DFT results

AgAu₃O₈ [Amm2], lattice fixed to that of AgCu₃O₈
functional: PBE+D3(BJ)
theoretical band gap: 0.00 eV

SO2 [P43212]
functional: GGA-PBEsol
remark: doubtful
theoretical band gap: 2.68 eV

B₂NAs [P4̄m2], +1% isotropic strain within the (110) plane
functional: MACE-MPA-0+D3(BJ) (machine-learned potential)
remark: doubtful: it relaxed to a cell whose proportions differ from the given one's by over 8%
volume: 9.6 Å³/atom

WMoS₄ [P6̄m2], at 0.5 GPa
functional: LDA (VWN)
theoretical smallest direct gap: 1.563 eV
measured: WMoS4 (alloy, P63/mmc) at ambient pressure: smallest direct gap 1.92 eV (80 K, reflectance)